First-principles data

In2ZnSeS3 (space group Cm) by HSE -> calculated band gap 2.2 eV
B1 SrO, +1% uniaxial strain along [110], other dimensions held by r²SCAN -> mean distance to the nearest neighbour 2.585 Å, shortest distance from Sr to its first shell of neighbours 2.585 Å, longest distance from Sr to its first shell of neighbours 2.598 Å
ordered In2S0.5Se2.5 (space group C2/m) by PET-MAD-S 1.6 (machine-learned potential) -> shear modulus (Hill average) 23.64 GPa, Young's modulus (Hill average) 60.24 GPa, Poisson's ratio (Hill average) 0.274, longitudinal speed of sound in a polycrystal 3.632 km/s, transverse speed of sound in a polycrystal 2.026 km/s, elastic Debye temperature 228.0 K
TiCuZnAl (space group Pmmm) by r²SCAN -> energy of formation -0.3 eV/atom
WMnNiAl (space group F-43m), +1.5% shear strain between [001] and [110] by GGA-PBEsol -> lowest optical phonon at the zone centre (negative if imaginary) 178.9 cm⁻¹
magnesium nickel oxide (Mg2NiO3) (space group Immm) by DFT-LDA -> net moment 0.0 μB/atom
Co-Ir-Ni compound Co5IrNi3 (space group P31m) by r²SCAN -> volume 11 Å³/atom
Fe-Pt-Ni compound FePtNi10 (space group C2/m), -2.4% uniaxial strain along [010] by r²SCAN -> longest distance from Pt to its first shell of neighbours 2.556 Å, mean transverse strain 0.950 %
Ru-Pd compound Ru7Pd (space group Im-3m) by HSE (remark: without LO-TO splitting) -> top optical phonon 246 cm-1
BeAl2SiP4 (space group I-42m) by r²SCAN -> lowest optical phonon at the zone centre (negative if imaginary) 173.0 cm⁻¹, mean electronic relative permittivity 7.984, long-wavelength refractive index (mean over directions) 2.825
PbSi7C8 (space group F-43m) by GGA-PBEsol -> bulk modulus 201 GPa
Ba2Ca3Ge (space group R-3m) by r²SCAN (remark: without LO-TO splitting) -> top optical phonon 216 cm-1
aluminum arsenide (AlAs), +2.4% shear strain between [001] and [110] by GFN1-xTB (tight binding) -> energy relative to the unstrained cell 1.470 meV/atom, shear stress 0.909 GPa
Mg-Zr-Ni compound MgZrNi2 (space group Fm-3m), +0.75% shear strain between [001] and [110] by HSE -> lowest optical phonon at the zone centre (negative if imaginary) 103.6 cm⁻¹
TaNbSi (space group Fmmm) by HSE -> energy of formation -0.7 eV/atom
monoclinic As2Se3 by r²SCAN+D3(BJ) -> shortest distance from Se to its first shell of neighbours 2.390 Å, longest distance from Se to its first shell of neighbours 2.447 Å
TaCo2Al (space group Fm-3m) by r²SCAN -> lattice constant a 5.921 Å, density 10.42 g/cm³, mean distance to the nearest neighbour 2.564 Å; vs observed: a = 5.927 Å (L2_1 (Heusler))
ordered AlP0.75As0.25 (space group R-3m) by HSE -> calculated band gap 0.0 eV
HgZn2Ge3As6 (space group C2) by DFT-LDA (remark: doubtful: it includes the strain energy of another functional's geometry) -> energy of formation 0.0 eV/atom
TiTaNbMo3 (space group Cmm2) by GGA-PBEsol -> longitudinal speed of sound in a polycrystal 5.447 km/s, transverse speed of sound in a polycrystal 2.589 km/s, elastic Debye temperature 343.9 K
tin tantalum niobium oxide (SnTaNbO6) (space group Cm), +1% biaxial strain in the (001) plane by Hartree-Fock (remark: doubtful: it relaxed to a cell whose proportions differ from the given one's by over 8%) -> energy relative to the unstrained cell 2.065 meV/atom, mean in-plane stress, positive in tension 2.001 GPa
magnesium lead tin telluride (MgPb3Sn2Te6) (space group P3m1) by r²SCAN -> mean electron mass 0.15 m_e
cesium potassium palladium germanide (CsKPdGe2) (space group P-6m2) by MS2 -> calculated smallest direct gap 0.447 eV
CuBa4LiC2O10 (space group I-42m), +0.75% uniaxial strain along [100] by GGA-PBEsol -> volume 14 Å³/atom
rock-salt CdO, -0.8% uniaxial strain along [001] by PET-OMat-S (machine-learned potential) -> lowest optical phonon at the zone centre (negative if imaginary) 223.6 cm⁻¹
Ti (space group P6/mmm), -1.2% uniaxial strain along [1-100] by HSE -> volume 17 Å³/atom; vs observed: unstrained Ti (P63/mmc): volume 17.66 Å³/atom (diffraction)
zirconium mercury selenide (ZrHgSe2) (space group R-3m) by LAK (remark: doubtful: it includes the strain energy of another functional's geometry) -> energy of formation -1.1 eV/atom
Rb2ZrBr6 (space group Fm-3m) by DFT-LDA -> calculated smallest direct gap 2.592 eV
ordered HfS0.4Se1.2Te0.4 (space group P3m1) by PET-OMat-S (machine-learned potential) (remark: doubtful: it includes the strain energy of another functional's geometry) -> energy of formation -1.3 eV/atom
CuH2N (space group P-421m) by r²SCAN+D3(BJ) (remark: doubtful: the gap is so narrow that the bands may be crossed or inverted) -> calculated smallest direct gap 0.212 eV
Al5C3N (space group P63mc), -1.5% biaxial strain in the (10-10) plane by GW (G₀W₀@PBEsol) -> calculated band gap 1.5 eV; vs observed: unstrained Al5C3N (alloy, P63/mmc): band gap 2.2 eV
L10 CuAu (space group P4/mmm), -2.4% uniaxial strain along [001], other dimensions held by WC (remark: doubtful) -> mean Fermi velocity 9.380 10⁵ m/s